Simulation summary

Sr<sub>16</sub>CoCuSi<sub>30</sub> (space group Pmm2, #25) by r2SCAN+rVV10 -> V/N 22.4 A^3/atom
Ge2ON2 (space group P63/m), temperature: 300 by Boltzmann equation in PET-MAD, on a structure that the potential relaxed and DFT didn't -> MLIP-BTE fraction of phonon thermal conductivity arising from intermode tunneling at 300 K 3.13 %, relative contribution of four-phonon processes to the scattering of heat-carrying modes at 300 K, from the Boltzmann transport equation with a machine-learned potential 6.2 %, phonon MFP at 50% of cumulative κ<sub>L</sub> at 300 K from the Boltzmann transport equation with an MLIP 80.7 nm, a-axis lattice thermal conductivity at 300 K (BTE, machine-learned potential) 7.29 W/(m K), MLIP-BTE κ<sub>l</sub> ∥ b at 300 K 7.29 W/(m K), c-axis lattice thermal conductivity at 300 K from the Boltzmann transport equation with a machine-learned potential 48.07 W/(m K)
D019 Ti3Sn (space group P63/mmc), no spin by r²SCAN -> formation energy from the elements -0.32 eV per atom
LiCdInP<sub>2</sub> (space group P-4m2, #115) by r²SCAN -> shear modulus μ 38 GPa, modulus of elasticity 94 GPa
K<sub>3</sub>SrSi<sub>8</sub> (space group P6/mmm, #191) by r²SCAN -> crystal density 2.46 g cm⁻³, ΔE vs. competing phases 136 meV/atom, atomisation energy per atom 3.52 eV per atom, total DOS at the Fermi energy 0.43 per eV per atom
TiReTcTe (space group P4/nmm, #129) by r²SCAN -> crystal density 12.15 g cm⁻³, ΔE vs. competing phases 468 meV/atom, atomisation energy per atom 5.21 eV per atom, total DOS at the Fermi energy 0.23 per eV per atom
Tl4O3 (space group P21/m), carriers: both by HSE06 -> HSE06 electron effective mass along the lightest direction 0.22 m₀, HSE06 electron effective mass along the heaviest direction 0.38 m₀, HSE06 electron DOS mass 0.48 m₀, assured conduction-band density of states effective mass at the HSE06 level 0.48 m₀, n-type Fermi surface complexity factor N<sub>v</sub>*K* from HSE06 2, assured HSE06 conduction-band complexity factor 2
Rb4Ba3Bi(CO3)4SeF3 (space group Pmm2) by rev-vdW-DF2 -> net magnetization 0.00 μ_B/atom
Ca<sub>4</sub>Tb<sub>2</sub>Pb<sub>2</sub>CO (space group P4/mmm, #123) by r²SCAN -> crystal density 6.52 g cm⁻³, ΔE vs. competing phases 9 meV/atom, total DOS at the Fermi energy 0.05 per eV per atom
gadolinium nickelate (space group Pnma, #62) by r2SCAN+U -> bulk elastic modulus 184 GPa
HfTi<sub>2</sub>Nb<sub>4</sub>Mo (space group R-3m, #166) by PBEsol -> bulk elastic modulus 159 GPa
Tl<sub>2</sub>Sb<sub>2</sub>O(PO<sub>4</sub>)<sub>2</sub>(001) surface (space group P2<sub>1</sub>/c, #14) by PBEsol -> surface formation energy 0.16 J/m2
O1-nickel(IV) oxide by r2SCAN+rVV10 -> calculated direct band gap 1.48 eV
MgOsSe<sub>4</sub> (space group Pna2<sub>1</sub>, #33) by r²SCAN -> V/N 19.9 A^3/atom
diantimony tritelluride (space group P-3m1, #164) by r2SCAN+rVV10 -> bulk elastic modulus 30 GPa; vs expt.: Sb2Te3 (R-3m): bulk modulus = 40 GPa (equation of state with B' = 4.0)
Ga<sub>2</sub>Ti<sub>6</sub>O<sub>13</sub> (space group C2/m, #12) by an independent-particle absorption spectrum (r2SCAN, shifted to HSE06's gap) -> calculated offset of the absorption edge above E<sub>g</sub> 0.13 eV, birefringence (λ = 589 nm) 0.055, refractive index at a wavelength of 589 nm 2.44
LaLu(BO3)2 (space group P-1), (100) surface by r²SCAN -> surface formation energy 0.71 J/m2
AgInSiTe<sub>4</sub> (space group I-4, #82), temperature: 900, bands: hse06, carriers: electrons, doping: 19 by phonons at Γ and the response to a field (r2SCAN) -> static relative permittivity supplied to AMSET 11.6, effective polar-mode energy E<sub>po</sub> 19 meV
YGaSi (space group P-6m2, #187) by r²SCAN -> formation energy from the elements -0.70 eV per atom
Sc<sub>4</sub>Hf<sub>2</sub>Tc<sub>3</sub>Al<sub>3</sub> (space group P-3m1, #164), gap: HSE06 by Meep, on r2SCAN -> mask ΔBF between two pitches 11.4 nm, contrast of the reticle's dense line/space pattern 92.1 %
Fe<sub>4</sub>Al<sub>3</sub>Ge (space group P4/mmm, #123) by r2SCAN+DMFT at 600 K with a fixed double counting, paramagnetic, with an assumed rate for phonons (remark: with mostly assumed scattering) -> DMFT resistivity at 600 K 34 uOhm cm
HfTiPt4Zn2 (space group P4/mmm), (113) surface by PBEsol -> workfunction 4.63 eV
Sc<sub>5</sub>As<sub>4</sub>Se (space group I4/m, #87) by r²SCAN -> V/N 20.5 A^3/atom
Ta<sub>3</sub>Ge (space group Cmcm, #63) by r²SCAN -> crystal density 14.72 g cm⁻³, ΔE vs. competing phases 54 meV/atom, atomisation energy per atom 7.21 eV per atom, total DOS at the Fermi energy 0.44 per eV per atom; vs expt.: Ta3Ge (Fe3P type, I-4): density = 14.83 g/cm³ (X-ray density, X-ray powder diffraction)